Calculated properties

We ran HSE06@PBE on orthorhombic HfSnO₄ (Cmmm) (under 8 GPa) and found that its theoretical band gap is 4.5 eV. When orthorhombic Ho₂HfV₂Ga₆ (Pmmn) is calculated with PBE, the lattice constant a is 5.570 Å, the lattice parameter b is 9.091 Å and the unit-cell parameter c is 7.972 Å. When orthorhombic SrH₂ is calculated with PBE, the theoretical minimum direct band gap is 3.870 eV. When Cu2NiTe3 (P-6m2) is calculated with PBE, the D_calc is 6.340 g cm⁻³, the mean nearest-neighbour (NN) spacing is 2.527 Å, the lattice constant a is 4.276 Å, the unit-cell parameter c is 18.81 Å and the avg. 1NN shell distance (Te site) is 2.592 Å. When cubic Co₃O₄ (Fd3̄m) (sheared by +5.4% between the [001] and [110] axes) is calculated with PBE, the net magnetic moment μ is 0.0 μ_B/atom. When tetragonal NaSr₂SiBr (P4mm) (lattice fixed to that of NaSr₂SiI) is calculated with r2SCAN, the DOS within ~0.2 eV of E_F is 0.126 states/eV per atom. When rutile GeO2 (P42/mnm) is calculated with LDA (remark: without LO-TO splitting), the maximum zone-center phonon frequency (no LO-TO splitting) is 852 cm^-1. Experiment gives it a highest zone-centre phonon of 873 cm⁻¹ (rutile-type, 300 K, micro-Raman spectroscopy). When trigonal GeScSb₃Te₇ (P3m1) is calculated with PBEsol, the orientationally averaged effective hole mass (harmonic average) is 0.104 m_e. When tetragonal ZrWTe₈ (P422) is calculated with PET-MAD-S 1.6 (machine-learned potential), the V/N is 31 Å³ per atom. When Ta4AlTe4Se4 (F-43m) is calculated with PET-MAD-S 1.6 (machine-learned potential), the K_0 is 55 GPa. When Cs₂NaInF₆ double perovskite is calculated with PBE (remark: without LO-TO splitting), the maximum zone-center phonon frequency (no LO-TO splitting) is 448 cm^-1. When Ni3In2Bi2 (C2/m) (+2.4% biaxial strain in the (010) plane) is calculated with MACE-MPA-0 (machine-learned potential), the strain energy is 4.822 meV per atom and the average of the two in-plane principal stresses (tension taken as positive) is 1.494 GPa. We ran PBE on tetragonal ordered ZrGe₀.₅Si₀.₅O₄ (I4̄) and found that its V/N is 10 Å³ per atom. When rhombohedral Ga₂O₃ (R3m) is calculated with PET-OMat-S+D3(BJ) (machine-learned potential), the lowest ω_opt(Γ) (< 0 if imaginary) is 123.6 cm^-1. We ran PBEsol on trigonal GdScO₃ (P3m1) and found that its lattice constant a is 3.553 Å, its unit-cell parameter c is 5.690 Å, its D_calc is 6.679 g cm⁻³ and its mean nearest-neighbour (NN) spacing is 2.159 Å. Experiment gives GdScO3 (perovskite, Pnma) a density of 6.638 g/cm³ (from unit-cell volume). When orthorhombic ZrTaSiGe (Pmm2) (under 8 GPa) is calculated with PBE, the V/N is 17 Å³ per atom.